DFT results

compound, system, functional, remark, result, experiment
BCT-ZnO, +1% axial strain in the [001] direction, GGA-PBE, doubtful, average high-frequency dielectric constant 5.226; n∞ (orientational average) 2.286, "unstrained ZnO (P63mc): electronic permittivity 3.7 (optical frequencies), refractive index 2.02 (average, white pigment)"
paraelectric TaLiO3, -, MACE-MPA-0 (machine-learned potential), -, volume 11.0 Å³ per atom, "TaLiO3 (R3c): volume 10.57 Å³/atom (293 K, diffraction)"